Q: What does MACE-MPA-0 (machine-learned potential) give for Al<sub>2</sub>Hf<sub>8</sub>C<sub>3</sub>N<sub>3</sub> (P-3m1, no. 164) (remark: without LO-TO splitting)?
A: The highest Γ-point phonon frequency is 519 cm⁻¹.

Task: estimate the r2SCAN+rVV10 result for CuBiBr2I2 (P2/m) (remark: doubtful).
Answer: harmonic average of the effective mass of holes over crystal directions 1.133 mₑ

Task: estimate the PBE+U result for K<sub>4</sub>CrPtF<sub>12</sub> (potassium chromium platinum fluoride) (R-3m, no. 166).
Answer: largest local spin magnetic moment μ<sub>spin</sub> 1.767 μB

Q: What does SevenNet-l3i5 (machine-learned potential) give for SmPd2Ga2 (#139) (ε_biax = -2% in the (110) plane) (remark: doubtful: it relaxed to a cell whose proportions differ from the given one's by over 8%)?
A: The atomic volume is 19.1 Å³ per atom.
Measurements on unstrained SmPd2Ga2 (I4/mmm) find a volume of 18.52 Å³/atom (298 K, diffraction).

Q: What does r²SCAN give for ordered Cs<sub>0.5</sub>K<sub>0.5</sub>Cl<sub>0.5</sub>I<sub>0.5</sub> (R3m, no. 160)?
A: The atomic volume is 43.5 Å³ per atom.

Task: estimate the PBEsol result for β-NiZn (Pm-3m) (-3.6% uniaxial strain along [001], other dimensions held).
Answer: calculated band gap 0.00 eV

Q: What does PBE give for the Pt-In compound Pt<sub>3</sub>In (Pm-3m, no. 221) (at the lattice parameters of Cd<sub>3</sub>In)?
A: The DOS within ~0.2 eV of E<sub>F</sub> is 1.270 states/eV per atom, the Fermi-surface average of v<sub>F</sub> is 2.380 10⁵ m/s, the stiffness matrix element C11 is 5.55 GPa, the stiffness matrix element C12 is -9.26 GPa and the stiffness matrix element C44 is -7.56 GPa.

Task: estimate the MACE-MPA-0 (machine-learned potential) result for PdNiSn8 (C222) (remark: without LO-TO splitting).
Answer: highest Γ-point phonon frequency 160 cm⁻¹

Q: What does HSE03 give for ordered Sc<sub>0.5</sub>In<sub>0.5</sub>N (R-3m, no. 166)?
A: The calculated band gap is 2.90 eV.

Q: What does MACE-MPA-0 (machine-learned potential) give for the Cd-Bi compound Cd<sub>2</sub>Bi (P-6m2, no. 187)?
A: The relative energy E<sub>rel</sub> (reference: P6/mmm structure) is -0.69 meV per atom.

Q: What does PET-MAD-S 1.6 (machine-learned potential) give for CsGaF<sub>4</sub> (cesium gallium fluoride) (I-4m2, no. 119)?
A: The lowest zone-center optical phonon frequency (negative if imaginary) is -51.60 cm⁻¹.

Task: estimate the CHGNet 0.3.0 (machine-learned potential) result for ScSr2VO6 (P4/mmm) (at 6 GPa).
Answer: atomic volume 12.3 Å³ per atom

Task: estimate the PBEsol result for ordered Mg<sub>0.5</sub>Zn<sub>0.5</sub>O (R3m, no. 160) (at 2 gigapascals).
Answer: relative volume change -1.443 %

Q: What does PBE give for BiLi<sub>2</sub>SbO<sub>6</sub> (R3, no. 146)?
A: The electron band mass is 0.44 mₑ.

Q: What does PET-OMat-S (machine-learned potential) give for ordered GaP<sub>0.25</sub>As<sub>0.75</sub> (I-42m, no. 121) ((001) biaxial strain, ε = -1.5%)?
A: The atomic volume is 22.6 Å³ per atom.

Q: What does r²SCAN give for Na<sub>2</sub>GeO<sub>3</sub> (sodium metagermanate) (Cmc2<sub>1</sub>, no. 36) ((001)-plane biaxial strain: +3%, cell clamped out of plane)?
A: The E(ε) − E(0) is 11.00 meV per atom and the mean biaxial stress (tension positive) is 4.045 GPa.